DFT results

| Compound | Symmetry | Case | Functional | Remark | net magnetization [μB/atom] | observed |
|---|---|---|---|---|---|---|
| MnFe2Co3 | P4/mmm | ε_biax = -2.4% in the (110) plane | TM | - | 2.30 | - |
| VCrPt4 | Pmmm | -1.5% strain applied along the [010] axis | GGA-PBEsol | - | 0.15 | - |
| β-Co2As2O7 | - | - | HISS | - | 0.55 | - |
| TiAg | Pmma | - | TM | - | 0.53 | - |
| MnAlIn | Imma | - | r2SCAN+SOC | not the ground state | 0.96 | - |
| MnPt | P4/mmm | - | WC | - | 0.00 | - |
| θ-MnN | I4/mmm | +0.8% biaxial strain in the (001) plane | WC | - | 0.00 | - |
| MgVO3 | Cmcm | -2% strain applied along the [001] axis | r2SCAN+SOC | - | 0.20 | - |
| VPbO2 | R-3m | +1% strain applied along the [11-20] axis | r²SCAN | - | 0.45 | - |
| LaFeF6 | Fm-3m | ε_biax = -0.8% in the (110) plane | HSE | - | 0.62 | - |
| Bi3FeO | Pm-3m | - | LDA | not the ground state; doubtful | 0.47 | - |
| Zr2CoIr3In2 | C222 | ε_biax = +3% in the (010) plane | optB88-vdW+SOC | - | 0.10 | - |
| WNbFe | Imma | - | LAK | - | 0.71 | - |
| DyCoSi | P4/nmm | - | HSE | - | 1.76 | - |
| Cr2GaC | C2/m | - | HSE | - | 1.41 | - |
| Mo3S4Se2 | Cm | using the Hf3S4Se2 cell parameters | optB88-vdW | - | 0.18 | - |
| ordered Pt4CoZn0.5Hg0.5 | I4/mmm | - | r²SCAN | - | 0.48 | - |
| CrPt2Pd | P4/mmm | - | LDA+SOC | - | 0.64 | - |
| MnAl | Pm-3m | +0.8% biaxial strain in the (110) plane | GGA-PBEsol | - | 0.93 | - |
| AgMn2InTe4 | I-42m | +1.5% biaxial strain in the (001) plane, other dimensions held | HSE | - | 0.00 | - |
| L10 CoPt | - | -1% strain applied along the [001] axis | r²SCAN | - | 1.22 | unstrained CoPt (P4/mmm): net moment = 1.2 μB/atom |
| MnTiF6 | Fm-3m | +1% strain applied along the [111] axis | PBEsol+U | - | 0.62 | - |
| TiMnTe4 | P-3m1 | - | r2SCAN+rVV10 | - | 0.52 | - |
| NaOsO3 | R-3c | - | GGA-PBEsol | - | 0.00 | - |
| NaLaVO4 | P4/nmm | -2.25% uniaxial strain along [001] | HSE12 | not the ground state | 0.14 | - |
| MnS2 | R-3m | - | rev-vdW-DF2+SOC | - | 0.98 | - |
| Ti3ReAu2 | P4/mmm | - | PBEsol+SOC | - | 0.15 | - |
| AgPtNiZn | I-4m2 | using the MgPtNiZn cell parameters | r²SCAN | - | 0.03 | - |
| Zr2FeRh | Cmmm | - | vdW-DF-cx | - | 0.18 | - |
| Ba3NiO4 | R-3c | -1.2% strain applied along the [11-20] axis | HSE | - | 0.25 | - |
| FeCo2NiN | P4/mmm | - | TM | - | 1.25 | - |
| Ca2MgVO4 | Cmmm | - | HSE | not the ground state | 0.38 | - |